When a sheet of VSnS4 in C2/m (1 layer) is calculated with PET-OMat-S (machine-learned potential) (remark: doubtful: it includes the strain energy of another functional's geometry), the formation energy per atom is -0.5 eV per atom.
When BaSrCd4P4 in C2/m, monoclinic is calculated with PBEsol+D3, the formation energy per atom is -0.6 eV per atom.
When MgSc2Ga2 in P4/mbm, tetragonal is calculated with MACE-MPA-0 (machine-learned potential), the formation energy per atom is -0.5 eV per atom.
When a 2D form of Al6Te2SSe3 is calculated with DFT (PBEsol), the formation energy per atom is -0.6 eV per atom.
We ran DFT (LDA) on KMg4AsO3 in P-6m2, hexagonal (remark: doubtful: it includes the strain energy of another functional's geometry) and found that its formation energy per atom is -1.9 eV per atom.
When Li3Al2GaO6 in P31m, trigonal is calculated with DFT (PBE), the formation energy per atom is -2.3 eV per atom.
We ran DFT (PBE) on MgCd2Zn3O6 in Pm and found that its formation energy per atom is -1.4 eV per atom.
When BaYbPBr in R3m is calculated with DFT (PBE), the formation energy per atom is -1.6 eV per atom.
When Ge6Se7S5 in P1, triclinic is calculated with DFT (r2SCAN) (remark: doubtful: it includes the strain energy of another functional's geometry), the formation energy per atom is -0.4 eV per atom.
We ran DFT (PBEsol) on Sr3ZrTi2O9 in P-3m1, trigonal and found that its formation energy per atom is -3.3 eV per atom.
We ran DFT (LDA) on CoBr2Cl in Cmcm, orthorhombic (remark: doubtful: it includes the strain energy of another functional's geometry) and found that its formation energy per atom is -0.7 eV per atom.
In the lab, NaTaO3 (orthorhombic perovskite, Pnma) shows a formation enthalpy of -1378 kJ/mol (powder, 298 K, oxide melt solution calorimetry with thermochemical cycle). When NaTaO3 in R-3 is calculated with PW91, the formation energy per atom is -2.7 eV per atom.
We ran MACE-MPA-0+D3(BJ) (machine-learned potential) on BeSnAs2 in R3m, rhombohedral and found that its formation energy per atom is -0.1 eV per atom.
When Hf3Zr2N5 in R-3m, rhombohedral is calculated with MACE-MPA-0 (machine-learned potential), the formation energy per atom is -1.8 eV per atom.
As measured, Bi2Te2Se (R-3m) has a formation enthalpy of -102 kJ/mol (at 298 K, by electromotive force measurements). We ran DFT (r2SCAN) on tetradymite-type Bi2Te2Se in R-3m, rhombohedral (remark: doubtful: it includes the strain energy of another functional's geometry) and found that its formation energy per atom is -0.3 eV per atom.
We ran PBE+D3(BJ) on V2CO2 in I-4m2 and found that its formation energy per atom is -1.2 eV per atom.
We ran DFT (PBE) on Cs5AgSe2S in Cm, monoclinic and found that its formation energy per atom is -0.9 eV per atom.
When Sc4Al3GaO12 in R3, rhombohedral is calculated with DFT (PBEsol), the formation energy per atom is -3.2 eV per atom.
We ran DFT (LDA) on Hf2Zr2C3N in R-3m, rhombohedral (remark: doubtful: it includes the strain energy of another functional's geometry) and found that its formation energy per atom is -1.4 eV per atom.
When Ag2CuNiIn8 in P422 is calculated with DFT (PBEsol), the formation energy per atom is 0.0 eV per atom.
We ran PBE+D3(BJ) on InGaSe2 in Cm and found that its formation energy per atom is -0.5 eV per atom.
When IrO2 (P42/mnm) is measured, the formation enthalpy is -0.86 eV/atom. We ran DFT (PBE) on IrO2 in P4_2/mnm, tetragonal and found that its formation energy per atom is -0.8 eV per atom.
We ran DFT (PBE) on MgZnGa4O8 in F-43m and found that its formation energy per atom is -2.0 eV per atom.
We ran PET-MAD-S 1.6 (machine-learned potential) on Sn2Si3Ge5 in C2, monoclinic and found that its formation energy per atom is 0.0 eV per atom.